First-principles data

As measured, bulk PbFCl (P4/nmm) has a band gap of 5.2 eV (single crystal, reflection spectroscopy).
Q: What does HSE06@PBE give for the (100) surface of matlockite (PbFCl) in P4/nmm (4.1 Å film)?
A: The computed direct band gap is 4.951 eV.